DFT results

DFT-PBE predicts that the (11-20) surface of ZrTi2NbN4 [R3m] (6.1 Å film) has a work function Φ of 3.12 eV. DFT-PBE gives the (11-20) surface of GeSnC$_2$ [R3m] (5.1 Å film) a work function Φ of 4.39 eV. DFT-r2SCAN gives the (001) surface of PdSn$_4$ [Ccce] (6.5 Å film) a work function Φ of 4.30 eV. rev-vdW-DF2 gives the (11-20) surface of Cu$_2$GaAl$_2$ [P3m1] (6.2 Å film) a work function Φ of 4.56 eV. r2SCAN+rVV10 gives the (100) surface of Y2Ni2Ge [Immm] (4.1 Å film) a work function Φ of 3.31 eV. r2SCAN+rVV10 gives a 2D form of TiMoS$_4$ [Cm] (2 layers) a work function Φ of 6.33 eV. DFT-PBEsol gives a (001) surface slab of CuAl$_4$ (about 12 Å thick ({311} on the underlying cubic axes), with Sn for the outermost Al) a work function Φ of 4.11 eV. DFT-PBEsol predicts that the (100) surface of ZrCuSiAs [P4/nmm] (7.3 Å film) has a work function Φ of 4.59 eV. WC predicts that the (010) surface of CrVP$_2$ [Imm2] (7.9 Å film) (remark: doubtful) has a work function Φ of 4.80 eV. r2SCAN+D4 predicts that the (110) surface of GdLi [Pm-3m] (5.2 Å film) has a work function Φ of 3.25 eV. DFT-PBE predicts that the (001) surface of InBeN [Cmce] (10.1 Å film) has a work function Φ of 4.33 eV. DFT-PBEsol gives a (001) surface slab of Cu$_3$Al$_2$ (about 8 Å thick ({210} on the underlying cubic axes), with In for the outermost Al) a work function Φ of 4.26 eV. DFT-r2SCAN predicts that the (110) surface of PtSn$_4$ [Ccce] (5.6 Å film) has a work function Φ of 4.48 eV. Measurements on PtSn4 (orthorhombic PtSn4, Ccce) find a work function of 4.7 eV (film, (010) face, photoemission secondary electron cut-off). DFT-PBEsol gives the (10-10) surface of LiCd [R-3m] (3.5 Å film) a work function Φ of 3.44 eV. RPBE predicts that a (110) surface slab of ScAg (about 10 Å thick) has a work function Φ of 3.45 eV. BLYP gives the (11-20) surface of MoRu [P-6m2] (8.2 Å film) a work function Φ of 3.46 eV.